DFT results

compound & space group & case & functional & remark & result & lab value \\
\hline
tetragonal CdCuAgSiS$_4$ & I$\bar{4}$, #82 & Sb$_\text{S}$ defect, on 1 of 16 sublattice sites & HSE06 & doubtful & calculated maximum bandgap in the neighbourhood of the Fermi energy 0.813 eV; total spin moment m$_s$ of the cell 0.000 μ_B; largest local spin magnetic moment μ$_{spin}$ 0.000 μ_B & - \\
rhombohedral MnCsCl$_3$ & R3m, #160 & Cu$_\text{Mn}$ defect (site 2 of 3), on 1 of 6 sublattice sites & LDA & doubtful: the moment doesn't fit the electron count, so bands are partly filled on this k-mesh & calculated maximum bandgap in the neighbourhood of the Fermi energy 0.891 eV; calculated energy separation between the highest filled and lowest empty states 0.000 eV & - \\
BeCd3S4 & I-42m & - & HSE06 & - & calculated maximum bandgap in the neighbourhood of the Fermi energy 2.705 eV; calculated energy separation between the highest filled and lowest empty states 2.705 eV & - \\
hexagonal CaCsAt$_3$ & P6$_3$/mmc, #194 & Rb$_\text{Cs}$ defect, on 1 of 6 sublattice sites & r2SCAN+rVV10 & - & calculated maximum bandgap in the neighbourhood of the Fermi energy 3.169 eV; calculated energy separation between the highest filled and lowest empty states 3.169 eV & - \\
beta-SrCN$_2$ & - & Ge$_\text{N}$ defect, on 1 of 16 sublattice sites & N12-SX & - & calculated maximum bandgap in the neighbourhood of the Fermi energy 2.141 eV; calculated energy separation between the highest filled and lowest empty states 0.000 eV; total spin moment m$_s$ of the cell 1 μ_B; largest local spin magnetic moment μ$_{spin}$ 0.330 μ_B & - \\
monoclinic Sn$_5$Ge$_{11}$ & Pm, #6 & Si$_\text{Sn}$ defect (site 5 of 5), on 1 of 10 sublattice sites & CAM-B3LYP & - & calculated maximum bandgap in the neighbourhood of the Fermi energy 1.774 eV; calculated energy separation between the highest filled and lowest empty states 1.774 eV & - \\
powellite (MoCaO$_4$) & - & W$_\text{Mo}$ defect, on 1 of 8 sublattice sites & r2SCANh & - & calculated maximum bandgap in the neighbourhood of the Fermi energy 4.679 eV; calculated energy separation between the highest filled and lowest empty states 4.679 eV & undoped MoCaO4 (tetragonal scheelite, I41/a): band gap = 3.79 eV (powder, UV-vis diffuse reflectance) \\
Ge2N2O & Cm & Ta substituting for Ge, 1 in 12 & DD-PBE0 & - & calculated maximum bandgap in the neighbourhood of the Fermi energy 3.381 eV; calculated energy separation between the highest filled and lowest empty states 1.647 eV; total spin moment m$_s$ of the cell 1 μ_B; largest local spin magnetic moment μ$_{spin}$ 0.368 μ_B & - \\
trigonal GaKPH & P3m1, #156 & N$_\text{P}$ defect, on 1 of 9 sublattice sites & HSE06 & - & calculated maximum bandgap in the neighbourhood of the Fermi energy 2.145 eV; calculated energy separation between the highest filled and lowest empty states 2.145 eV & - \\
tetragonal HfSiC$_2$ & P$\bar{4}$m2, #115 & Li$_\text{i}^{0}$ defect, 32-atom supercell & HSE06 & - & calculated maximum bandgap in the neighbourhood of the Fermi energy 0.538 eV; calculated energy separation between the highest filled and lowest empty states 0.000 eV & - \\
orthorhombic FeCaOSe & Pnma, #62 & - & PBEsol & - & calculated maximum bandgap in the neighbourhood of the Fermi energy 0.492 eV; calculated energy separation between the highest filled and lowest empty states 0.492 eV & optical gap = 1.83 eV (taking the gap as indirect, at room temperature, by optical absorption, on a single crystal) \\
orthorhombic Pb$_4$S$_3$Se & Pmmm, #47 & Cl$_\text{Se}$ defect, on 1 of 4 sublattice sites & HSE06 & - & calculated maximum bandgap in the neighbourhood of the Fermi energy 0.671 eV; calculated energy separation between the highest filled and lowest empty states 0.000 eV & - \\